Simulation summary

We ran r2SCAN+rVV10 on Pb3STe2 [P-3m1, #164] and found that its calculated smallest direct gap is 0.894 eV.

In the lab, unstrained LaCuO3 (R-3c) shows a volume of 11.54 Å³/atom (diffraction). When rhombohedral perovskite LaCuO3 (uniaxial [11-20] strain of +2.4%) is calculated with DFT (PBEsol), the volume is 11 Å³ per atom.

We ran hybrid DFT (HSE06) on CrSi [P213] (remark: without LO-TO splitting) and found that its top optical phonon is 485 cm⁻¹.

We ran DFT (LDA) on SrIn5 [F-43m, #216] and found that its lowest optical phonon at the zone centre (negative if imaginary) is 28.91 cm⁻¹.

When V3Ta2WC6 [P4mm, #99] is calculated with DFT (r2SCAN), the energy of formation is -0.5 eV per atom.

When Sc6TeS12 [R-3, #148] is calculated with PET-OMat-S (machine-learned potential), the energy of formation is -1.4 eV per atom.

We ran DFT (r2SCAN) on CuBC4N4 (copper(I) tetracyanoborate) [P-43m, #215] and found that its volume is 16 Å³ per atom.

We ran r2SCAN+SOC on La2Zn2PSbO2 [P4mm, #99] (uniaxial [100] strain of -1.5%) and found that its energy relative to the unstrained cell is 2.060 meV/atom and its uniaxial stress, positive in tension is -2.241 GPa.

We ran hybrid DFT (HSE06) on Sc2Pd3Pt [R-3m, #166] (at the lattice parameters of Sc2Co3Pt) and found that its lowest optical phonon at the zone centre (negative if imaginary) is -115.3 cm⁻¹.

We ran OFR2 on Hf5ScRu4Ga2 [I4/mmm, #139] and found that its density of states within about 0.4 eV of the Fermi level is 0.487 states/eV per atom and its energy of mixing from Sc3Ru2Ga and Hf3Ru2Ga in the P4/mmm structure is -15.89 meV/atom.

We ran DFT (PBEsol) on In4Ga3N7 [R3m] and found that its shear modulus (Hill average) is 65.17 GPa, its Young's modulus (Hill average) is 170.9 GPa, its elastic constant C11 is 250.7 GPa, its elastic constant C12 is 100.4 GPa, its elastic constant C13 is 87.73 GPa and its elastic constant C33 is 307.5 GPa.

We ran hybrid DFT (HSE06) on Al5Bi2As2Sb [R3m, #160] and found that its energy of formation is -0.3 eV per atom.